DFT results

BiMnTiO5 [Pbam]; r2SCAN+U; largest local moment: 3.32 Bohr magnetons; spontaneous magnetization: 0.00 T; ferromagnetic stabilization energy relative to the lowest competing magnetic order: -19 meV per magnetic atom
alpha-Fe2O3 [R-3c]; r2SCAN+U; largest local moment: 3.89 Bohr magnetons; spontaneous magnetization: 0.00 T; ferromagnetic stabilization energy relative to the lowest competing magnetic order: -254 meV per magnetic atom [observed: ordered moment = 4.22 μB (for Fe), saturation magnetisation = 0.00276 T (hematite (α), weak moment from spin canting)]
B2 MnNi [Pm-3m]; DFT-r2SCAN; largest local moment: 3.78 Bohr magnetons; spontaneous magnetization: 2.25 T; spin polarization ratio at the Fermi energy (absolute value): 40 %; ferromagnetic stabilization energy relative to the lowest competing magnetic order: 139 meV per magnetic atom
VSiF8 [Pmna, no. 53]; r2SCAN+U+rVV10; largest local moment: 0.75 Bohr magnetons; spontaneous magnetization: 0.00 T; ferromagnetic stabilization energy relative to the lowest competing magnetic order: -9 meV per magnetic atom
CaCoTi2O6 [R3, no. 146]; r2SCAN+U; largest local moment: 2.62 Bohr magnetons; spontaneous magnetization: 0.00 T; ferromagnetic stabilization energy relative to the lowest competing magnetic order: -2 meV per magnetic atom
TiVO4 [Cmmm]; DFT-r2SCAN (remark: the magnetic order is undecided); largest local moment: 0.82 Bohr magnetons; spontaneous magnetization: 0.19 T; spin polarization ratio at the Fermi energy (absolute value): 100 %; ferromagnetic stabilization energy relative to the lowest competing magnetic order: -0.1 meV per magnetic atom
SrNiH3 [Cmcm, no. 63]; DFT-r2SCAN; largest local moment: 0.38 Bohr magnetons; spontaneous magnetization: 0.00 T; ferromagnetic stabilization energy relative to the lowest competing magnetic order: -23 meV per magnetic atom
SrBiFeTiO6 [R3]; r2SCAN+U; largest local moment: 3.97 Bohr magnetons; spontaneous magnetization: 0.00 T; ferromagnetic stabilization energy relative to the lowest competing magnetic order: -13.2 meV per magnetic atom
Ti2Nb3Co4CuGe5 [Pnma, no. 62]; DFT-r2SCAN; largest local moment: 0.78 Bohr magnetons; spontaneous magnetization: 0.00 T; spin polarization ratio at the Fermi energy (absolute value): 0.00 %
NiMo(BO3)2 [R-3, no. 148]; r2SCAN+U; largest local moment: 1.72 Bohr magnetons; spontaneous magnetization: 0.00 T; ferromagnetic stabilization energy relative to the lowest competing magnetic order: -46 meV per magnetic atom
Co3Si2O5Cl4 [P31m, no. 157]; r2SCAN+U+rVV10 (remark: the magnetic order is undecided); largest local moment: 2.58 Bohr magnetons; spontaneous magnetization: 0.51 T; ferromagnetic stabilization energy relative to the lowest competing magnetic order: 0.0 meV per magnetic atom
HfVO4 [Pca21]; r2SCAN+U (remark: the magnetic order is undecided); largest local moment: 0.78 Bohr magnetons; spontaneous magnetization: 0.18 T; ferromagnetic stabilization energy relative to the lowest competing magnetic order: 0.0 meV per magnetic atom
Sc2C [P-3m1, no. 164]; HSE06+D3 (remark: the magnetic order is undecided); largest local moment: 0.08 Bohr magnetons; spontaneous magnetization: 0.00 T; ferromagnetic stabilization energy relative to the lowest competing magnetic order: -17 meV per magnetic atom
Na5NiO4 [Pbca, no. 61]; DFT-r2SCAN; largest local moment: 1.81 Bohr magnetons; spontaneous magnetization: 0.00 T; ferromagnetic stabilization energy relative to the lowest competing magnetic order: -6 meV per magnetic atom
TiNbO4 [P-1, no. 2]; r2SCAN+U; largest local moment: 0.66 Bohr magnetons; spontaneous magnetization: 0.00 T; ferromagnetic stabilization energy relative to the lowest competing magnetic order: -12.3 meV per magnetic atom
Mn2Ge [Pnma, no. 62]; DFT-r2SCAN; largest local moment: 3.78 Bohr magnetons; spontaneous magnetization: 0.00 T; spin polarization ratio at the Fermi energy (absolute value): 0.00 %; ferromagnetic stabilization energy relative to the lowest competing magnetic order: -41 meV per magnetic atom
HfTi2Nb4 [R-3m, no. 166]; DFT-r2SCAN (remark: the magnetic order is undecided); largest local moment: 0.56 Bohr magnetons; spontaneous magnetization: 0.08 T; spin polarization ratio at the Fermi energy (absolute value): 21 %; ferromagnetic stabilization energy relative to the lowest competing magnetic order: 3 meV per magnetic atom
Ti3Co2Cu2Sb4 [R3m, no. 160]; DFT-r2SCAN (remark: the magnetic order is undecided); largest local moment: 0.17 Bohr magnetons; spontaneous magnetization: 0.02 T; spin polarization ratio at the Fermi energy (absolute value): 69 %; ferromagnetic stabilization energy relative to the lowest competing magnetic order: 0.0 meV per magnetic atom